Computed values

DFT-PBEsol run on CaF₂ (calcium difluoride) (Fm3̄m, No. 225) finished: unit-cell edge length a = 5.418 Å, ρ_calc = 3.260 g/cm³, average nearest-neighbour interatomic distance = 2.346 Å, shortest Ca–neighbor distance in the first coordination shell = 2.346 Å, first-shell Ca bond distance (max.) = 2.346 Å [experimental value: a = 5.464 Å (cubic), density = 3.18 g/cm³ (CaF2 type)]
MACE-MPA-0 (machine-learned potential) run on 3C-gallium monophosphide, +0.75% biaxial strain in the (001) plane finished: strain energy = 0.880 meV per atom, mean in-plane normal stress in the tension-positive convention = 0.896 GPa
DFT-r2SCAN run on MgPd₃ (Pm3̄m, No. 221), on the lattice of LaPd3 finished: near-Fermi-level density of states (DOS, window half-width ≈ 0.2 eV) = 0.963 states/eV per atom, Fermi velocity averaged over the Fermi surface = 2.993 10⁵ m/s, unscreened plasma energy averaged over polarisation directions = 5.177 eV, ρ0λ averaged over transport directions = 10.55 10⁻¹⁶ Ω m²
DFT-PBEsol run on Sc₂InGaN₄ (R3̄m, No. 166) finished: ρ_calc = 6.183 g/cm³, average nearest-neighbour interatomic distance = 2.216 Å, unit-cell edge length a = 3.182 Å, c = 30.36 Å, mean distance between the gallium site and the 6 closest atoms = 2.181 Å
DFT-PBE run on SiSn (P3m1, No. 156) finished: average volume per atom = 27.8 Å³ per atom
HSE06@PBE run on MgGeN2 (P3m1) finished: theoretical direct band gap = 1.458 eV [experimental value: MgGeN2 (Pna21): band gap = 4.28 eV (film, optical transmittance)]
DFT-r2SCAN run on MgGeO₃ (magnesium metagermanate) (R3̄c, No. 167) finished: ρ_calc = 4.445 g/cm³, average nearest-neighbour interatomic distance = 1.787 Å, unit-cell edge length a = 5.117 Å, c = 14.32 Å, mean distance between the germanium site and the 3 closest atoms = 1.715 Å [experimental value: MgGeO3 (ilmenite, R-3): density = 4.97 g/cm³]
DFT-PBEsol run on Ta2Si (I4/mcm), at 16 GPa finished: electrical resistivity at 300 K = 31.8 micro-ohm cm [experimental value: Ta2Si (C16, I4/mcm) at ambient pressure: resistivity = 124 μΩ cm]
DFT-PBEsol run on WRuN (P4/nmm, No. 129) finished: formation enthalpy = -0.14 eV per atom
PET-OMAD-S (machine-learned potential) run on CaC2 (I4/mmm), +2.4% biaxial strain in the (100) plane, other dimensions held finished: strain energy = 9.911 meV per atom, mean in-plane normal stress in the tension-positive convention = 4.001 GPa
HSE06@PBE run on 3C-carborundum (F4̄3m, No. 216), +2.4% uniaxial strain along [110] finished: theoretical bandgap = 2.04 eV [experimental value: unstrained SiC (3C, F-43m): band gap = 2.23 eV (298 K, indirect)]
DFT-r2SCAN run on L12 ScPt₃ finished: near-Fermi-level density of states (DOS, window half-width ≈ 0.2 eV) = 0.679 states/eV per atom, Fermi velocity averaged over the Fermi surface = 4.036 10⁵ m/s
AM05 run on B2 rhodium aluminide (Pm3̄m, No. 221), at 6 GPa finished: near-Fermi-level density of states (DOS, window half-width ≈ 0.2 eV) = 0.246 states/eV per atom, Fermi velocity averaged over the Fermi surface = 5.974 10⁵ m/s, unscreened plasma energy averaged over polarisation directions = 4.978 eV, ρ0λ averaged over transport directions = 16.92 10⁻¹⁶ Ω m²
PET-OMAD-S (machine-learned potential) run on B2 cobalt monoaluminide, -0.5% biaxial strain in the (001) plane finished: average volume per atom = 11.2 Å³ per atom
PBE+D3(BJ) run on GaAlO3 (R3m), -0.5% biaxial strain in the (0001) plane finished: unit-cell edge length a = 3.004 Å, c = 19.97 Å, ρ_calc = 4.619 g/cm³, average nearest-neighbour interatomic distance = 1.854 Å, shortest Ga–neighbor distance in the first coordination shell = 1.835 Å, first-shell Ga bond distance (max.) = 1.840 Å
DFT-PBEsol run on GaAl₂PSb₂ (Cm, No. 8), on the lattice of GaAl2PAs2 finished: average nearest-neighbour interatomic distance = 2.340 Å, mean distance between the antimony site and the 4 closest atoms = 2.514 Å